First-principles data

DD-RSH-CAM run on monoclinic ZrSeS (Cm, monoclinic) finished: calculated VBM–CBM gap = 1.3 eV [measured: ZrSeS (P-3m1): band gap = 1.46 eV (single crystal, n-type, approximate)]
HSE run on rhombohedral SiGe (R-3m, rhombohedral), biaxially strained by +3% in the (11-20) plane, cell otherwise fixed finished: calculated VBM–CBM gap = 0.8 eV [measured: Si0.5Ge0.5 (alloy, amorphous): optical gap = 1.43 eV (film, hydrogenated a-Si,Ge:H, about 50 at.% Ge, magnetron sputtered, Tauc plot)]
r²SCAN run on Ga2SbN2As (P3m1), on the lattice of Ga2AlN2As finished: calculated VBM–CBM gap = 0.0 eV
r²SCAN run on orthorhombic BiCdMgLi2Sb (Pmm2, orthorhombic) finished: calculated VBM–CBM gap = 0.8 eV
HISS+SOC run on TaNO (C2/m) finished: calculated VBM–CBM gap = 4.0 eV [measured: optical gap = 2.15 eV (roughly, at an unstated temperature)]
GLLB-SC run on rhombohedral AlYO3 (R-3c, rhombohedral) finished: calculated VBM–CBM gap = 8.6 eV
HSE run on tetragonal Pt2ScMgSr (I-4m2, tetragonal) finished: calculated VBM–CBM gap = 0.0 eV
PBEsol+D3(BJ) run on cubic SnAgSb (F-43m, cubic), [001] axis strained uniaxially by +1.5% finished: calculated VBM–CBM gap = 0.0 eV